Simulation summary

- O₆Pb₂SbV (Amm2, orthorhombic): HSEsol computed VBM–CBM gap 0.0 eV
- ordered Sb₂Se₁.₅Te₁.₅ (Pm, monoclinic), -2% axial strain in the [100] direction: PBE+D3(BJ) strain energy per atom 1.364 meV atom⁻¹, uniaxial stress σ (positive in tension) -0.733 GPa
- ordered CaCd₀.₅Zn₀.₅O₂ (Pmm2, orthorhombic): DFT-PBEsol computed VBM–CBM gap 1.8 eV
- Pt₃S₂Se₈Zr₂ (P-3m1, trigonal): GFN1-xTB (tight binding) (remark: doubtful: it relaxed to a cell whose proportions differ from the given one's by over 8%) cell volume per atom 20 Å³ per atom
- Co₃NiSi₈ (I4/mmm, tetragonal), (001) in-plane biaxial strain of +2.25%, no out-of-plane cell relaxation: DFT-PBE DOS near E_F (about ±0.4 eV) 0.285 states/eV per atom, strain energy per atom 14.31 meV atom⁻¹, average in-plane stress (tensile positive) 7.424 GPa
- AlGa₂P₃ (P3m1, trigonal), ordered P3m1 structure with 33% unlike-atom pairs: DFT-PBEsol cell volume per atom 20 Å³ per atom
- PbSb₂Si (R3m, rhombohedral): PET-OMAD-S (machine-learned potential) (remark: doubtful: it includes the strain energy of another functional's geometry) formation energy 0.3 eV/atom
- rock-salt niobium monocarbide (Fm-3m, cubic), under 1.5 GPa pressure: CHGNet 0.3.0 (machine-learned potential) (remark: without LO-TO splitting) highest-frequency Γ mode without LO–TO splitting 130 cm-1 [experiment: NbC (Fm-3m) at ambient pressure: zone-centre TO phonon = 17 THz, or 567 cm⁻¹ (zone-centre optical mode, TO and LO not distinguished)]
- Ni4N (P-43m), +1% biaxial strain in the (001) plane: DFT-PBE cell volume per atom 11 Å³ per atom
- Ga3As2Sb (Imm2): DFT-PBEsol (remark: without LO-TO splitting) highest-frequency Γ mode without LO–TO splitting 265 cm-1
- tetradymite-type Sb₂SeTe₂ (R-3m, rhombohedral): PET-OMAD-S+D3(BJ) (machine-learned potential) formation energy -0.2 eV/atom
- anatase-type zirconium dioxide: DFT-PBEsol static dielectric constant κ 16 [experiment: ZrO2 (phase not stated): static permittivity = 24 (approximate, gate dielectric)]
- BN₂Sc (C2/m, monoclinic), at the lattice parameters of AlBN₂: DFT-r2SCAN computed minimum vertical band gap 2.138 eV
- Ta2CSi (R-3m): DFT-r2SCAN formation energy -0.4 eV/atom
- chalcopyrite copper aluminium diselenide (I-42d, tetragonal): SevenNet-l3i5+D3(BJ) (machine-learned potential) cell volume per atom 21 Å³ per atom [experiment: volume = 21.54 Å³/atom (diffraction)]
- PtS₄Zr (P2/m, monoclinic), -3% axial strain in the [010] direction: DFT (LDA) computed minimum vertical band gap 0.632 eV
- alpha-LiAlO2 (R-3m), -1.5% uniaxial strain along [0001], other dimensions held: GW (G0W0 from PBE) computed VBM–CBM gap 9.0 eV
- O₇ScSi₂Y (C2, monoclinic), (001) biaxial strain, ε = -0.5%: DFT-PBE longest Sc bond length in the first coordination shell 2.165 angstrom, out-of-plane strain normal to (001) 0.521 %
- D023 hafnium trialuminide (I4/mmm, tetragonal), +2% axial strain in the [001] direction: DFT-PBEsol cell volume per atom 17 Å³ per atom
- Sc2SeTe2, sheet: PET-OMat-S (machine-learned potential) (remark: without LO-TO splitting) highest-frequency Γ mode without LO–TO splitting 258 cm-1
- HfMoS₂Te₂ (P3m1, trigonal): rev-vdW-DF2 DOS near E_F (about ±0.2 eV) 0.413 states/eV per atom
- ordered MnGa₀.₆Al₀.₄ (C2/m, monoclinic): DFT-r2SCAN total density of states (TDOS) at E_F 0.473 states/eV per atom, degree of spin polarisation around E_F -35.33 %, maximum local spin moment 2.910 μ_B
- lambda-tantala, under 10 GPa pressure: DFT-PBEsol computed VBM–CBM gap 2.2 eV [experiment: Ta2O5 (orthorhombic) at ambient pressure: band gap = 4.1 eV]
- Sr3Zr2O7 (I4/mmm): SevenNet-0 (machine-learned potential) formation energy -3.2 eV/atom
- N₃W₄ (I4/mmm, tetragonal): DFT-r2SCAN formation energy 0.0 eV/atom
- GaTa (Cmmm, orthorhombic), -3% axial strain in the [010] direction: DFT-PBE (remark: doubtful) strain energy per atom 6.078 meV atom⁻¹
- Co₃Cu₃FeMo (P-4m2, tetragonal): MACE-MPA-0 (machine-learned potential) lowest zone-center optical phonon frequency (negative if imaginary) 113.6 cm-1
- Ge₃O₉TiZr₂ (Amm2, orthorhombic): PBE0 computed VBM–CBM gap 4.2 eV
- C-type lanthana, (111) biaxial strain, ε = +0.8%: DFT-PBEsol static dielectric constant κ 18 [experiment: La2O3 (Ia-3): static permittivity = 16 (film, 9 nm, MOS capacitance at room temperature)]
- NaCu2 (Fd-3m): DFT (LDA) Poisson's ratio ν_H in the Hill approximation 0.274, polycrystalline longitudinal sound velocity 4.969 km/s, polycrystalline shear wave velocity 2.774 km/s, θ_D from elastic constants 379.2 K
- ordered W₀.₅Mo₀.₅N (P3m1, trigonal): DFT-r2SCAN lattice parameter a 2.848 angstrom, lattice constant c 23.02 angstrom, calculated density 12.64 g/cc, ⟨d_NN⟩ 2.158 angstrom, shortest W nearest-neighbour distance 2.125 angstrom, longest W bond length in the first coordination shell 2.259 angstrom
- AlNbW (P-6m2, hexagonal): MACE-MPA-0 (machine-learned potential) (remark: doubtful: the cell is unstable against strain in DFT) second-order elastic constant C11 280.0 GPa, second-order elastic constant C12 168.2 GPa, second-order elastic constant C13 105.1 GPa, second-order elastic constant C33 355.1 GPa, second-order elastic constant C44 -25.81 GPa